Computed values

Calculations on SnBr2 [Fm-3m, cubic] with r2SCAN+rVV10 yield a V/N of 31.4 Å³ per atom. Calculations on Cs2GeF6 [Fm-3m] with PBE0 yield a V/N of 21.1 Å³ per atom. In the lab, it shows a volume of 20.18 Å³/atom (diffraction). Calculations on Tl2Sn2S5 [C2/c, monoclinic] with r2SCAN+rVV10 yield a magnetization M of 0.00 μB/atom. With DFT (PBE), we obtain for K2LiVS4 [Fddd, orthorhombic] a magnetization M of 0.00 μB/atom. Calculations on CsTaI6 [C2/c, monoclinic] with HSE06 hybrid DFT yield a calculated E_gap of 1.64 eV. With r2SCAN meta-GGA, we obtain for CuMgGeO4 [Imma, orthorhombic] a magnetization M of 0.00 μB/atom. With HSE06 hybrid DFT, we obtain for CuSi2N3 [Cmc21, orthorhombic] a calculated minimum direct energy gap of 3.76 eV. Calculations on Rb3FeSe2I2 [I-4m2, tetragonal] with r2SCAN+rVV10 yield a largest local moment of 3.49 μ_B, a μ0M of 0.00 T and an energy gain of the FM state over the most stable alternative spin configuration of -397 meV per magnetic atom. Calculations on KCuCd3S4 [R3m, rhombohedral] with HSEsol yield a V/N of 23.1 Å³ per atom. With r2SCAN+U, we obtain for WMoI2Br4 [Pmma, orthorhombic] a largest local moment of 2.29 μ_B, a μ0M of 0.00 T and an energy gain of the FM state over the most stable alternative spin configuration of -136 meV per magnetic atom. Calculations on LiGaVO4 [C2, monoclinic] with r2SCAN meta-GGA yield a magnetization M of 0.00 μB/atom. With DFT (PBE), we obtain for C14 MgIr2 a V/N of 16.5 Å³ per atom. Experiment gives MgIr2 (P63/mmc) a volume of 16.17 Å³/atom (diffraction). Calculations on BiPd6Te3 [C2/m] with r2SCAN meta-GGA yield a magnetization M of 0.00 μB/atom. With r2SCAN meta-GGA, we obtain for VMn2Co3As3 [C2221, orthorhombic] a calculated E_gap of 0.00 eV. Calculations on NpOsPt [Cm, monoclinic] with DFT (PBE) yield a magnetization M of 1.19 μB/atom. Calculations on TiSnF8 [Pc, monoclinic] with HSE06 hybrid DFT yield a calculated E_gap of 6.54 eV. Calculations on MnNiP [F-43m] with r2SCAN meta-GGA yield a V/N of 13.4 Å³ per atom. Calculations on InTe [Fm-3m, cubic] with r2SCAN meta-GGA yield a magnetization M of 0.00 μB/atom. With HSE06 hybrid DFT, we obtain for CsAuSe2 [P4/mbm, tetragonal] a formation energy from the elements of -0.67 eV per atom. With GW (G₀W₀@r2SCAN), we obtain for InSBr [Pmn21, orthorhombic] a calculated E_gap of 3.55 eV. Calculations on YAuPb [F-43m, cubic] with DFT (PBE) yield a magnetization M of 0.00 μB/atom. With r2SCAN meta-GGA, we obtain for BeV2SiO8 [P-4, tetragonal] a V/N of 17.2 Å³ per atom. With rev-vdW-DF2, we obtain for NaGeCl3 [R3c, rhombohedral] a formation energy from the elements of -1.35 eV per atom. Calculations on Al2HfS4 [P-3m1] with HSE06 hybrid DFT yield a calculated minimum direct energy gap of 2.05 eV. With r2SCAN+rVV10, we obtain for CsScTi2O6 [C2/m, monoclinic] a D_calc of 4.13 g/cm3, a decomposition energy ΔEd (compound minus competing phases) of -13 meV atom⁻¹ and a cohesive energy (E_coh) of 6.55 eV per atom. With r2SCAN meta-GGA, we obtain for NdMnSiH [P4/nmm, tetragonal] a formation energy from the elements of -0.69 eV per atom. Calculations on Na2ZnS2 [I-42d, tetragonal] with r2SCAN, on the structure from r2SCAN+rVV10 yield a high-frequency dielectric constant calculated with r2SCAN of 4.28. With r2SCAN meta-GGA, we obtain for Nb2Co2GaSb [P-4m2, tetragonal] a D_calc of 8.37 g/cm3, a decomposition energy ΔEd (compound minus competing phases) of 19 meV atom⁻¹ and a cohesive energy (E_coh) of 4.99 eV per atom. With r2SCAN meta-GGA, we obtain for HfRe2B [Pnma] a magnetization M of 0.00 μB/atom. Calculations on K2CuNbS4 [Fddd, orthorhombic] with r2SCAN meta-GGA yield a V/N of 26.6 Å³ per atom. As measured, it has a volume of 26.50 Å³/atom (diffraction). With r2SCAN+U, we obtain for CaFeF6 [P-1, triclinic] (remark: the magnetic order is undecided) a largest local moment of 3.29 μ_B, a μ0M of 0.42 T and an energy gain of the FM state over the most stable alternative spin configuration of -0.1 meV per magnetic atom. Calculations on Tl2CdO2 [P-3m1, trigonal] with r2SCAN+rVV10 yield a calculated E_gap of 0.75 eV.